Calculated properties

chalcopyrite zinc silicon phosphide was studied in G0W0 with spin-orbit coupling, where its theoretical energy gap equals 2.19 eV. When it is measured, the band gap is 2.13 eV (77 K, pseudodirect or indirect, weak, E perpendicular to c, possibly defect-related, absorption).

AgHg2PBr2 in I-42d, no. 122 was studied in HSE06, where its theoretical energy gap equals 1.87 eV.

Within HSE06, CsCrI3 in Pm-3m is found to have a theoretical energy gap of 0.00 eV.

Within r2SCAN, NbVB2 in Amm2, no. 38 is found to have a theoretical energy gap of 0.00 eV.

Within HSE06, KSiBO4 in Pna21 is found to have a theoretical energy gap of 6.96 eV.

Sc2O2Se in P6_3/mmc, no. 194 was studied in HSE06, where its theoretical energy gap equals 2.17 eV.

GeAsTe2I in P3m1, no. 156 was studied in r²SCAN+rVV10, where its theoretical energy gap equals 0.66 eV.

Within DD-r²SCANH with spin-orbit coupling, RbLuO2 in R-3m, no. 166 is found to have a theoretical energy gap of 6.31 eV.

Within HSE06, HgNb2O6 in C2/m, no. 12 is found to have a theoretical energy gap of 3.62 eV.

ZnBeSe2 in Pmc2_1, no. 26 was studied in HSE06, where its theoretical energy gap equals 3.42 eV.

Within HSE06, Ca2SnI6 in R-3, no. 148 is found to have a theoretical energy gap of 3.76 eV.

Within DD-RSH-CAM with spin-orbit coupling, LiSrSb in Pnma, no. 62 is found to have a theoretical energy gap of 1.10 eV.

Within r2SCAN, TlPb2Nb3O10 in C2/m is found to have a theoretical energy gap of 2.03 eV.

chalcopyrite CuAlS2 in I-42d was studied in HSE06, where its theoretical energy gap equals 3.16 eV. When it is measured, the band gap is 3.6 eV (chalcopyrite).

Rb4(N3)3I in Im-3, no. 204 was studied in r²SCAN+rVV10, where its theoretical energy gap equals 4.58 eV.

SrNiF6 in R-3 was studied in r²SCAN+U, where its theoretical energy gap equals 2.49 eV.

Ag6HgS7 in R3 was studied in r2SCAN, where its theoretical energy gap equals 1.63 eV.

Within r2SCAN, Y2Ru2Ge in Immm, no. 71 is found to have a theoretical energy gap of 0.00 eV.

LaBiTa2O8 in C2, no. 5 was studied in HSE06, where its theoretical energy gap equals 4.71 eV.

Within HSE06, ZnWO2Cl4 in I-4m2 is found to have a theoretical energy gap of 1.48 eV.

Within r²SCAN+rVV10, magnesium iodate in P3, no. 143 is found to have a theoretical energy gap of 3.91 eV.

Within r2SCAN, ThZr2GeO8 in I-42m, no. 121 is found to have a theoretical energy gap of 4.49 eV.

mercuric fluoride in Fm-3m, no. 225 was studied in HSE06, where its theoretical energy gap equals 2.89 eV.

Hg2Sb4O5Br4 in C2, no. 5 was studied in HSE06, where its theoretical energy gap equals 3.15 eV.

6R-lead iodide in R-3m, no. 166 was studied in HSE06, where its theoretical energy gap equals 2.91 eV. Measurements on PbI2 (P-3m1) find a band gap of 2.3 eV.

Within r2SCAN, BaZn5 in P6/mmm is found to have a theoretical energy gap of 0.00 eV.

AgCd2InSe4 in Pmn2_1, no. 31 was studied in HSE06, where its theoretical energy gap equals 1.29 eV.

Within r2SCAN, BaNiSn2Bi in I4mm is found to have a theoretical energy gap of 0.00 eV.

Within DD-r²SCANH with spin-orbit coupling, Li4Sr3CaAs4 in P63mc is found to have a theoretical energy gap of 2.00 eV.

CsClF in I4/mmm, no. 139 was studied in DD-r²SCANH with spin-orbit coupling, where its theoretical energy gap equals 6.88 eV.

Rb7NbAs4 in Pmn21 was studied in HSE06, where its theoretical energy gap equals 1.59 eV. When it is measured, the band gap is 1.8 eV.

indium selenoiodide in Pnnm, no. 58 was studied in HSE06+D3, where its theoretical energy gap equals 1.63 eV.